compound; space group; case; theory; remark; result; lab value
hexagonal B2 Ni3 Tb1; P6/mmm; interstitial carbon (C_i); r²SCAN; 4f moments left out; Δμ_tot of the cell upon incorporation of a single C atom 0.00 μB; -
rhombohedral Br1 F3 Sn1 Zn1; R3m; -; r²SCAN+rVV10; -; magnetization M 0.0 μB per atom; -
TlCuIn2S4; I-42m; -; GGA-PBEsol; -; ΔE_f -0.4 eV/atom; -
SrCoAl4; Pmma; (102) surface, no spin; GGA-PBEsol; -; work function φ 3.5 eV; -
tetragonal Ba1 Pt5 Si1; P4/mmm; -; r²SCAN; -; incompressibility 143 GPa; -
orthorhombic O8 Pb1 Sn3; Cmmm; -; HSE; -; computed electronic band gap 2.0 eV; -
tetragonal Al4 Cu1 Ge2 Na2 Pt1; I4/mmm; (001)-oriented surface; GGA-PBEsol; -; work function φ 2.3 eV; -
tetragonal Ca1 Mg1 Se2; P4/mmm; -; r²SCAN+rVV10; -; cell volume per atom 23 Å^3/atom; -
rhombohedral F2 H1 Li1 Mg10 O10; R-3m; -; r²SCAN+rVV10, averaged at 300 K; -; avg. m_h* 4.78 m₀; -
triclinic Mo1 N4 Sc2 Zr1; P-1; -; r²SCAN; -; "calculated density 6.20 g cm⁻³; atomization energy per atom 6.53 eV/atom; total density of states (TDOS) at E_F 0.148 per eV per atom"; -
tetragonal Ge2 O7 Sr2 Zn1; P-421m; -; r²SCAN; -; cell volume per atom 15 Å^3/atom; volume 14.84 Å³/atom (diffraction)
rhombohedral Pb1 S4 Sr3; R-3m; phosphorus substitutional on sulfur (P_S); r²SCAN, against HSE06's band edges; -; "dopant acceptor ionization energy E_A − E_V 0.77 eV; depth of the defect's deepest level from the nearer band edge 0.77 eV"; -
rhombohedral B8 O2 Rb1 Sc4 Ti1; R-3m; -; r²SCAN+rVV10; -; "modulus of elasticity in shear 146 GPa; elastic modulus 344 GPa"; -
tetragonal Ag2 Os2 Ta1 Ti2; I4/mmm; -; r²SCAN; -; computed electronic band gap 0.0 eV; -
Ga2SbP; I-42d; (110) surface; r²SCAN; -; surface energy σ 0.7 J m-2; -
K2PdSe2; Immm; -; r²SCAN; -; magnetization M 0.0 μB per atom; -
monoclinic ordered Cs0.5Rb0.5SnI3; P21/m; -; r²SCAN+rVV10; -; "modulus of elasticity in shear 7 GPa; elastic modulus 19 GPa"; -
tetragonal Ba1 Ge1 Mg3 N4; I4/m; -; r²SCAN; -; ΔE_f -0.9 eV/atom; -
triclinic Co16 Mo1 O37 Te7; P1; -; r²SCAN+U+rVV10; -; elastic modulus 77 GPa; -
trigonal Ga1 I1 O6 Zn1; P321; -; r²SCAN+rVV10; -; ΔE_f -1.1 eV/atom; -
monoclinic In1 Na2 O12 P3 Ti1; Cc; -; r²SCAN+rVV10; -; "calculated density 3.42 g cm⁻³; decomposition energy (negative if stable) 40 meV per atom; atomization energy per atom 5.43 eV/atom"; -
monoclinic Ce1 O16 Th1 Ti6; Cm; -; r²SCAN; -; "modulus of elasticity in shear 57 GPa; elastic modulus 149 GPa"; -
trigonal rubidium aluminium tungstate; P-3m1; -; DD-r²SCANH with spin-orbit coupling; -; DD-r²SCANH direct–fundamental gap difference E_g,dir − E_g 0.00 eV; -
monoclinic ordered V2W0.5Mo1.5O11; Cc; -; HSE; -; computed electronic band gap 2.5 eV; -
tetragonal Cu1 I2 Li1; I-42d; -; HSE06+D3; -; computed electronic band gap 3.9 eV; -
monoclinic Li4 P2 Se6; C2/m; -; r²SCAN+rVV10; -; incompressibility 25 GPa; -
tetragonal Ba2 Na1 Os6 Si6 Th2; I4/mmm; -; r²SCAN; -; ΔE_f -0.7 eV/atom; -
rhombohedral O12 Re1 Sm6; R-3; (3-1-21)-oriented surface; r²SCAN; -; surface energy σ 0.9 J m-2; -
monoclinic Si7C7H9; Cm; -; r²SCAN; -; "calculated density 1.94 g cm⁻³; decomposition energy (negative if stable) 49 meV per atom; atomization energy per atom 4.85 eV/atom"; -
rhombohedral Cl1 O15 Pt7 Rh1; R3; (10-11)-oriented surface; r²SCAN; -; surface energy σ 1.1 J m-2; -
Ag2CdSnTe2Se2; Fmm2; interstitial H; the study of a defect (r²SCAN+rVV10, against HSE06's band edges); -; defect formation energy at mid-gap under the most favorable growth conditions 1.36 eV; -
double perovskite Ca2MgTeO6; -; (010)-oriented surface; r²SCAN; -; surface energy σ 1.4 J m-2; -